Computed values

Zr3NbSi2 in Cmcm by r2SCAN => density of states within about 0.4 eV of the Fermi level 0.449 states/eV per atom
PtPd3P in C2/m, no. 12, ε_biax = +1% in the (001) plane by PBEsol => density of states within about 0.2 eV of the Fermi level 0.438 states/eV per atom, energy relative to the unstrained cell 2.976 meV/atom, mean in-plane stress, positive in tension 3.360 GPa
CdSbAs in P3m1, no. 156 by r2SCAN => bulk modulus 48 GPa
LaSO in Cmce by PBEsol (remark: doubtful) => hole mass (harmonic mean over directions) 0.909 m_e
B19 MoIr in Pmma, no. 51 by PBEsol (remark: doubtful: two programs disagree under PBEsol) => refractive index at 589 nm 5.111, extinction coefficient at 589 nm 3.414, extinction coefficient at 193 nm 2.918
VMnNi2 in I4/mmm, no. 139 by r2SCAN (remark: doubtful) => elastic constant C12 143.5 GPa, elastic constant C13 126.1 GPa, elastic constant C33 312.9 GPa, elastic constant C44 136.0 GPa, largest spin moment on one atom 3.177 μB, Poisson's ratio (Hill average) 0.265
WPtNi2Al4 in R3m, no. 160 by SevenNet-0 (machine-learned potential) => formation energy -0.56 eV per atom
ordered Mo0.5W0.5Si2 in P4/nmm, no. 129, ε_biax = +2% in the (001) plane by r2SCAN => volume 13.9 Å³ per atom
hcp Cr in P63/mmc by HSE06 => calculated band gap 0.00 eV; vs measured: Cr (Im-3m): band gap = 0 eV (a metal, no gap)
ordered Hg0.5Zn0.5Se in Cm, no. 8, under uniaxial strain of -1.5% in the [11-20] direction by HSE06 => calculated smallest direct gap 0.701 eV, energy relative to the unstrained cell 0.816 meV/atom, uniaxial stress, positive in tension -0.843 GPa
CrAl3 in I4/mmm, +2% uniaxial strain along [001] by PBEsol+DMFT (remark: not the ground state) => largest lasting moment of a d shell in the paramagnet 2.044 μB, largest instantaneous moment of a d shell 2.696 μB
Ti2Ag5 in R-3m, no. 166, at 3 GPa by PBEsol => volume 16.3 Å³ per atom
IF5 in Cmc21, no. 36 by HSE06+D3 => calculated smallest direct gap 6.636 eV
ZrTiGe2O8 in I-4, -1.2% biaxial strain in the (001) plane by HSE06 => strain normal to the (001) plane 1.246 %
NiSi2P3 in Cm, no. 8, Imm2 ordering by PBEsol => density of states within about 0.4 eV of the Fermi level 0.258 states/eV per atom
TiAl3-type VPt3 by WC => density of states within about 0.2 eV of the Fermi level 0.937 states/eV per atom, mean Fermi velocity 3.083 10⁵ m/s, spin polarisation near the Fermi level 29.73 %, largest spin moment on one atom 0.598 μB; vs measured: VPt3 (phase not stated): ordered moment = 1 μB (for V, 1.7 K, atomically ordered)